First-principles data

intermetallic Ni6CuAgGa4 (space group I4/mmm)
functional: BEEF-vdW
formation energy per atom: -0.22 eV per atom

TiNb5B3 (space group R3)
functional: DFT (PBEsol)
formation energy per atom: -0.29 eV per atom

Sr3IrO6 (strontium iridium oxide) (space group Fm-3m)
functional: HSE06 hybrid DFT
remark: doubtful: it includes the strain energy of another functional's geometry
formation energy per atom: -1.97 eV per atom

InAlWSe6 (indium aluminum tungsten selenide) (space group P-31c)
functional: DFT-LDA
remark: doubtful: it includes the strain energy of another functional's geometry
formation energy per atom: -0.34 eV per atom

As4 S1 Sc6 Se1 (space group C2)
functional: r2SCAN meta-GGA
formation energy per atom: -1.78 eV per atom

Ni9ZnP2 (nickel zinc phosphide) (space group P4/mmm)
functional: SevenNet-0 (machine-learned potential)
formation energy per atom: -0.24 eV per atom

KMnAs (potassium manganese arsenide) (space group P4/nmm)
functional: rev-vdW-DF2
remark: not the ground state
formation energy per atom: -0.28 eV per atom

LaNi2TaO6 (space group R3)
functional: DFT (PBEsol)
formation energy per atom: -2.16 eV per atom

intermetallic V12Cu3Ni (space group I4/mmm)
functional: HSE06 hybrid DFT
formation energy per atom: 0.04 eV per atom

In1 O1 Te2 Y1 (space group P4/nmm)
functional: OFR2
formation energy per atom: -1.68 eV per atom

intermetallic MgPd6Ga (space group P4/mmm)
functional: rev-vdW-DF2
formation energy per atom: -0.44 eV per atom

MnTe2 (manganese telluride) (space group R-3m)
functional: SCAN+rVV10
formation energy per atom: -0.37 eV per atom
observed: MnTe2 (Pa-3): formation enthalpy -124.7 kJ/mol, or -0.4308 eV/atom (powder, 298 K, EMF with liquid electrolyte)

InAlWO6 (indium aluminum tungsten oxide) (space group P-31c)
functional: DFT-LDA
remark: doubtful: it includes the strain energy of another functional's geometry
formation energy per atom: -2.59 eV per atom

Mo1 S2 Se6 Sn3 (space group P3m1)
functional: r2SCAN+rVV10
formation energy per atom: -0.42 eV per atom

PbTiO3 (lead titanium oxide) (space group Amm2)
functional: DFT (PBEsol)
formation energy per atom: -2.41 eV per atom
observed: PbTiO3 (P4mm): formation enthalpy -1195 kJ/mol, or -2.4765 eV/atom (298 K)

Mn3ZnC2 (manganese zinc carbide) (space group P63/mmc), spins ferromagnetic
functional: DFT-LDA
remark: doubtful: it includes the strain energy of another functional's geometry
formation energy per atom: 0.03 eV per atom